{"compound": "orthorhombic Rh5Ga2As", "space_group": "Pbam, no. 55", "method": "DFT (r2SCAN)", "mean atomic volume [Å^3/atom]": 13.9}
{"compound": "KBiSe2", "space_group": "R-3m", "method": "r2SCAN+rVV10", "mean atomic volume [Å^3/atom]": 30.0, "experiment": "volume 30.22 Å³/atom (298 K, diffraction)"}
{"compound": "tetragonal Ag2MgI4", "space_group": "I-42m, no. 121", "method": "DFT (r2SCAN)", "mean atomic volume [Å^3/atom]": 38.1}
{"compound": "cubic K2SnCl6", "method": "r2SCAN+rVV10", "mean atomic volume [Å^3/atom]": 26.8, "experiment": "volume 27.64 Å³/atom (diffraction)"}
{"compound": "Cs2TiBr6", "space_group": "Fm-3m", "method": "r2SCAN+rVV10", "mean atomic volume [Å^3/atom]": 33.2}
{"compound": "LaMnSi2", "space_group": "Cmcm", "method": "DFT (r2SCAN)", "mean atomic volume [Å^3/atom]": 19.6, "experiment": "volume 18.86 Å³/atom (293 K, diffraction)"}
{"compound": "K2HfBr6", "space_group": "Fm-3m", "method": "r2SCAN+rVV10", "mean atomic volume [Å^3/atom]": 31.9}
{"compound": "AgIn2S3I", "space_group": "Cm", "method": "r2SCAN+rVV10", "mean atomic volume [Å^3/atom]": 27.6}
{"compound": "vacancy-ordered double perovskite Cs2ZrBr6", "space_group": "Fm-3m, no. 225", "method": "r2SCAN+rVV10", "mean atomic volume [Å^3/atom]": 34.9}
{"compound": "vacancy-ordered double perovskite Cs2ZrCl6", "method": "r2SCAN+rVV10", "mean atomic volume [Å^3/atom]": 30.5, "experiment": "volume 31.50 Å³/atom (diffraction)"}
{"compound": "orthorhombic Ag2GeS3", "space_group": "Cmc21, no. 36", "method": "DFT (r2SCAN)", "mean atomic volume [Å^3/atom]": 22.4, "experiment": "volume 22.06 Å³/atom (diffraction)"}